copper(II) metavanadate (P-1) by MVS → maximum site-projected spin moment 0.614 μB; vs lab value: ordered moment = 0.7 μB (triclinic, for Cu, 0 K, powder neutron diffraction with NMR extrapolation)
InCrFBr2 (P4/mmm) by HSE → maximum site-projected spin moment 3.298 μB
MnCoTe2 (P-4m2), 2D sheet, 3 layers by rVV10 (remark: doubtful: the cells may be in different spin or electronic states, so their differences needn't come from the stated change) → maximum site-projected spin moment 2.807 μB
CoCuC8N12 (Cmmm) by LDA+U (remark: not the ground state; doubtful) → maximum site-projected spin moment 2.395 μB
CsSnGaF6 (P1), neutral F interstitial, 27-atom cell by HSE (remark: doubtful: differences from other cells or methods may come from unequal k-meshes, smearings or other settings) → maximum site-projected spin moment 0.221 μB
U2N2ICl (P4mm) by GGA-PBEsol → maximum site-projected spin moment 1.971 μB
HfMoO4 (Cmmm) by HSE → maximum site-projected spin moment 1.823 μB
NiC4N2H8O4 (C2/m), 2D sheet, 1 layer by r²SCAN → maximum site-projected spin moment 1.672 μB
α-tungstia (P4/ncc), Sc substitutional on W, 1 in 8 by GGA-PBEsol → maximum site-projected spin moment 0.748 μB
Y2MnS4 (I41/amd) by LDA → maximum site-projected spin moment 4.673 μB
VNbO4 (I41/a) by GGA-PBEsol → maximum site-projected spin moment 1.304 μB
Mg2ZnCoF8 (P-1) by r²SCAN+rVV10 → maximum site-projected spin moment 2.767 μB
BaFeTeO6 (P312) by GGA-PBEsol → maximum site-projected spin moment 1.631 μB
MgMn2F6 (R-3) by r²SCAN+rVV10 → maximum site-projected spin moment 4.355 μB
IrCo2Al (P4/mmm), (110) surface, 5.5 Å film by LDA → maximum site-projected spin moment 0.703 μB
Cs2AgVS4 (Fddd), Sn substituting for V, 25% Sn by r²SCAN → maximum site-projected spin moment 0.091 μB